- MnCo2Al3 [P4/mmm, No. 123], neutral Al_Mn center, supercell size: 24 atoms, reference: pure elements: hybrid DFT (HSE06) (remark: doubtful: it includes the strain energy of another functional's geometry) formation energy -0.08 eV
- Ag2In5 [I4/mmm, No. 139], Al_In center (site 2 of 3), substitution level 1/25: DFT (PBEsol) energy of substitution 0.20 eV
- Mg2ScCu [P4mm], neutral Cu vacancy, 32-atom cell: DFT (r2SCAN) DOS within ~0.4 eV of EF 0.599 states/eV per atom
- MoPt2Cu [P4/mmm]: EAM (force field) GH 47.29 GPa, isotropic Young's modulus in the Voigt–Reuss–Hill (VRH) scheme 131.3 GPa, elastic stiffness constant C11 297.1 GPa, elastic stiffness constant C12 122.3 GPa, elastic stiffness constant C13 179.5 GPa, elastic stiffness constant C33 207.4 GPa
- Hf6InSb [Pm-3, No. 200], Sn_Sb center, substitution level 1/4: vdW-DF2 energy of substitution 0.05 eV
- Au5InSn6 [P-3m1, No. 164], Sb_Sn center (site 3 of 3), substitution level 1/18: DFT (PBEsol) unit cell dimension a 4.284 Å, unit-cell parameter c 18.06 Å, mean dopant–neighbour distance over the 6 closest atoms 2.868 Å, lattice volume change on a per-atom basis 0.297 %
- calcium fluoride [Fm-3m, No. 225]: PBEsol+D3 V/N 13.2 Å^3/atom [experiment: volume = 13.59 Å³/atom (diffraction)]
- ε-indium monoselenide [P-6m2, No. 187]: r²SCAN0 calculated maximum bandgap in the neighbourhood of the Fermi energy 2.048 eV, calculated E_gap (HOMO-LUMO) 2.048 eV [experiment: band gap = 1.31 eV (4 K, near-band-edge photoluminescence peak)]
- Ba2CoB2O6(100) slab [C2/m, No. 12], 12.5 Å thick layer: PBEsol+U (remark: not the ground state; doubtful: it includes the strain energy of another functional's geometry) surface formation energy 0.82 J m-2
- In5GaP2As4 [P3m1, No. 156], neutral In_P center (next to 4 In), 36-atom supercell: DFT (r2SCAN) average outward breathing displacement of the defect's nearest neighbours 0.184 Å, largest displacement magnitude among host-lattice atoms 0.216 Å
- WCr(110) slab [Pm-3m, No. 221], 8.5 Å thick layer: hybrid DFT (HSE06) electron work function 4.91 eV
- La8AgCu2 [C2/m], (110) surface, 9.9 Å film: DFT (r2SCAN) DOS within ~0.2 eV of EF 1.158 states/eV per atom
- ordered In0.5Ga0.5S0.25Se0.75 [P3m1, No. 156], neutral V_Ga center (site 2 of 4), 48-atom supercell: HISS calculated maximum bandgap in the neighbourhood of the Fermi energy 0.726 eV, calculated E_gap (HOMO-LUMO) 0.000 eV
- orthorhombic indium monosulfide, Ir_In center, substitution level 1/16: DFT (r2SCAN) (remark: doubtful: it includes the strain energy of another functional's geometry) energy of substitution 1.70 eV
- dizirconium silicide [I4/mcm, No. 140], Al_Zr center, substitution level 1/16: optB88-vdW (remark: doubtful: it includes the strain energy of another functional's geometry) energy of substitution 1.26 eV
- Pd4Te [P-421c, No. 114]: DFT (r2SCAN) formation energy from the elements -0.20 eV per atom
- Ga4Al2NP5 [P3m1]: DFT (r2SCAN) calculated E_gap (HOMO-LUMO) 0.153 eV
- CaZn2Al2(100) slab [I4/mmm, No. 139], 6.1 Å thick layer: HISS calculated band gap Eg 0.00 eV
- Sr2Au4AlSn3 [P-4m2, No. 115], neutral V_Sr center, supercell size: 30 atoms, reference: pure elements: DFT (PBEsol) formation energy 3.38 eV
- ordered InTe0.5S0.5, P_S center in a sheet, substitution level 1/9: hybrid DFT (HSE06) calculated E_gap (HOMO-LUMO) 0.829 eV, total spin magnetic moment of the cell 1 μB, largest local magnetic moment (spin contribution) 0.445 μB
- W3B4 [Immm, No. 71]: MACE-MPA-0 (machine-learned potential) V/N 9.7 Å^3/atom
- Nb2Te [P4/nmm, No. 129], I_Te center, substitution level 1/8: rVV10 DOS within ~0.4 eV of EF 0.739 states/eV per atom
- Mn2Fe5 [P-1]: GAM (remark: doubtful: it includes the strain energy of another functional's geometry) formation energy from the elements 0.10 eV per atom
- MgLa3Al2 [P4/mmm], Zn substituting for Al, 1 in 8: DFT (r2SCAN) DOS within ~0.4 eV of EF 0.710 states/eV per atom